Calculations on a neutral S-on-Mo antisite (next to 3 S and 3 Se) in Mo2SSe3 (P3m1) (24-atom cell) with vdW-DF2 (remark: doubtful: the moment doesn't fit the electron count, so bands are partly filled on this k-mesh) yield a total magnetic moment per cell of 0.632 Bohr magnetons and a largest single-site spin moment (m_max) of 0.110 Bohr magnetons.
Experimentally, the (110) surface of InP (F-43m) has a surface energy of 0.86 J/m² ((110) face, fracture surface energy). With DFT-PBE, we obtain for the (110) zinc blende InP surface (F4̄3m, #216) (thickness t = 6.2 Å) a surface formation energy of 0.62 J m-2.
Calculations on a Zn-for-B substitution in GaBNSb (R3m) (1 in 7) with rev-vdW-DF2 (remark: doubtful) yield a substitution energy E_sub of 0.88 eV.
Calculations on a sheet of HfSnS2Se2 (Pm) (2 layers) with r²SCAN+rVV10 (remark: doubtful) yield an electron work function of 6.17 eV.
Calculations on the (001) surface of rock-salt YN (Fm-3m) (14.7 Å film) with DFT-PBE yield a surface formation energy of 0.99 J m-2.
Calculations on the (110) K₂Se₃ surface (Cmc2₁, #36) (thickness t = 17.9 Å) with r²SCAN+rVV10 (remark: doubtful: it includes the strain energy of another functional's geometry) yield a surface formation energy of 0.29 J m-2.
Calculations on the (11-20) surface of w-BN (P63mc) (7.7 Å film) with DFT-PBE yield an IP of 6.64 eV.
With r²SCAN+D3(BJ), we obtain for the (100) surface of HfZrO4 (Pmmn) (5.4 Å film) an IP of 4.93 eV.
With MACE-MPA-0+D3(BJ) (machine-learned potential), we obtain for SrCaPCl (P4/mmm) a ΔE_f of -1.74 eV/atom.
With DFT (r2SCAN), we obtain for Fe₆Co₄NiPt (C2/m, #12) (remark: doubtful: it includes the strain energy of another functional's geometry) an enthalpy of mixing ΔH_mix from the Cmmm end members Fe₃Co₂Ni and Fe₃Co₂Pt of -8.022 meV atom⁻¹.
Calculations on the (110) LiAg₂Ga surface (Fm3̄m, #225) (thickness t = 8.8 Å) with DFT-PBEsol yield an average nearest-neighbour interatomic distance of 2.676 Å, a film thickness t from the outermost nuclear positions of 7.160 Å and a minimum nearest-neighbour distance of 2.644 Å.
With AM05, we obtain for the (100) orthorhombic MgSiN₂ surface (thickness t = 7.9 Å) (remark: doubtful: it includes the strain energy of another functional's geometry) a surface formation energy of 2.05 J m-2.
Calculations on In₄GaSb₃As₂ (Cm, #8) with DFT (LDA) yield a ΔE_f of -0.14 eV/atom.
With DFT-PBE, we obtain for ScInO3 (C2/m) a volume per atom of 13.0 Å^3/atom.
With rev-vdW-DF2, we obtain for Si substituting for Bi in BiBr3 (C2/m) (1 in 8) a total magnetic moment per cell of 0.999 Bohr magnetons and a largest single-site spin moment (m_max) of 0.245 Bohr magnetons.
With DFT (LDA), we obtain for PbGeSi6C6Sn2 (Pm) a volume per atom of 14.3 Å^3/atom.
With rVV10, we obtain for a nanosheet of HfSn₃S₈ (P3̄m1, #164) (1L) an electron affinity χ of 6.09 eV.
With DFT (r2SCAN), we obtain for La₂ScTiO₆ (I4/m, #87) a ΔE_f of -3.63 eV/atom.
As measured, LiTaO3 (R3c) has a volume of 10.56 Å³/atom (diffraction). Calculations on LiTaO₃ (Cmcm, #63) with DFT-PBEsol yield a volume per atom of 14.0 Å^3/atom.
Calculations on the (11-20) surface of VMoN2 (P-6m2) (7.1 Å film) with PET-OMAD-S (machine-learned potential) yield a surface formation energy of 2.20 J m-2.
With revPBE, we obtain for the (11-20) surface of InGaNAs (P3m1) (7.4 Å film) an IP of 4.51 eV.
Calculations on Sc₆TiAlN₈ (Fm3̄m, #225) with DFT-PBEsol yield a mass density of 4.490 g/cm3, an average nearest-neighbour interatomic distance of 2.193 Å, an a-axis length of 8.774 Å, an average nearest-neighbor distance around Al (CN = 6) of 2.193 Å and an average nearest-neighbor distance around Ti (CN = 6) of 2.194 Å.
With hybrid DFT (HSE06), we obtain for the (112̄0) SnSi₃ surface (P3m1, #156) (H-terminated 8.0 Å slab) an IP of 5.14 eV.
With DFT-PBEsol, we obtain for the (112̄0) MgBi₂TiO₆ surface (R3̄, #148) (thickness t = 8.5 Å) a theoretical lowest direct band-gap energy E_dir of 1.889 eV.